Simulation summary

Q: What does GGA-PBEsol give for TaYO4 in Cmc21 (cell parameters taken from LaTaO4)?
A: The theoretical band-gap energy is 3.41 eV.
In experiments on TaYO4 (P2/c), the optical gap is 5.1 eV (at an unstated temperature, from absorption and luminescence, on a powder).